Computed values

## Cu₂GeSTe₂ [No. 8]
DFT (r2SCAN) results
length of lattice vector a: 6.969 Å
cell length b: 12.25 Å
cell length c: 4.169 Å
volumetric mass density: 5.670 g/cm^3
mean nearest-neighbour (NN) spacing: 2.386 Å
mean bond length at the S site for 4-fold coordination: 2.347 Å

## Cr₂Mo [No. 227]
DFT (r2SCAN) results
length of lattice vector a: 6.757 Å

## Al₂GaInN₄ [No. 121], Mg substituting for Al, sublattice concentration 1/8
DFT (r2SCAN) results
length of lattice vector a: 4.585 Å
cell length c: 9.110 Å
mean dopant-site bond length (CN = 4): 2.062 Å
change in average atomic volume: 1.472 %

## W₂Nb₄C₅ [No. 5], Se substituting for C (site 4 of 5), sublattice concentration 1/15
DFT (r2SCAN) results
length of lattice vector a: 5.502 Å
cell length b: 9.455 Å
cell length c: 5.479 Å
mean dopant-site bond length (CN = 6): 2.533 Å
change in average atomic volume: 3.120 %

## Ag₄Pt₅ [No. 139]
DFT (r2SCAN) results
length of lattice vector a: 8.563 Å
cell length c: 3.920 Å
volumetric mass density: 16.26 g/cm^3
mean nearest-neighbour (NN) spacing: 2.807 Å
shortest interatomic distance: 2.806 Å

## Ga₈As₇Sb [No. 6], Zn substituting for Ga (site 3 of 8), sublattice concentration 1/16
DFT (r2SCAN) results
length of lattice vector a: 9.663 Å
cell length b: 4.002 Å
cell length c: 9.681 Å
mean dopant-site bond length (CN = 4): 2.442 Å
change in average atomic volume: -0.372 %

## MnCuNaSe₂ [No. 8]
DFT (PBEsol) results
length of lattice vector a: 6.935 Å
cell length b: 4.015 Å
cell length c: 7.127 Å

## zeta-Fe2N-type ditungsten carbide
DFT (r2SCAN) results
length of lattice vector a: 4.721 Å
cell length b: 6.077 Å
cell length c: 5.203 Å
experiment: a = 4.719, b = 6.017, c = 5.181 Å (single crystal, single-crystal X-ray diffraction, on the paper's own axes)

## Cd₅S₃SeTe [No. 44]
hybrid DFT (HSE06) results
length of lattice vector a: 4.304 Å
cell length b: 4.304 Å
cell length c: 30.21 Å
volumetric mass density: 5.134 g/cm^3
mean nearest-neighbour (NN) spacing: 2.601 Å
shortest interatomic distance: 2.566 Å

## IrRu [No. 8]
DFT (r2SCAN) results
length of lattice vector a: 16.57 Å
cell length b: 2.721 Å
cell length c: 6.397 Å

## ω-tungsten diboride, Ga substituting for B (site 1 of 3), dopant: Ga, 12.5%
DFT (r2SCAN) results
length of lattice vector a: 3.009 Å
cell length c: 15.55 Å
change in average atomic volume: 11.27 %

## AuZr₂C [No. 194], B substituting for C, sublattice concentration 1/8
DFT (r2SCAN) results
length of lattice vector a: 3.366 Å
cell length c: 13.95 Å
mean dopant-site bond length (CN = 6): 2.370 Å
change in average atomic volume: 0.636 %

## hexagonal diamond silicon [No. 194]
DFT (PBEsol) results
length of lattice vector a: 3.830 Å
cell length c: 6.332 Å
experiment: a = 3.8, c = 6.28 Å (δ, hP4, metastable, decompressed from β-Si)

## Hf₃C₂Si [No. 194], Nb substituting for Hf (3-fold site), sublattice concentration 1/18
DFT (r2SCAN) results
length of lattice vector a: 3.284 Å
cell length c: 18.52 Å
mean dopant-site bond length (CN = 3): 2.204 Å
change in average atomic volume: -0.692 %

## Y₂NO [No. 166]
DFT (r2SCAN) results
length of lattice vector a: 3.421 Å
cell length c: 16.81 Å
volumetric mass density: 6.077 g/cm^3
mean nearest-neighbour (NN) spacing: 2.407 Å
shortest interatomic distance: 2.392 Å

## AuIrLa₃ [No. 63]
DFT (r2SCAN) results
length of lattice vector a: 4.203 Å
cell length b: 13.43 Å
cell length c: 10.77 Å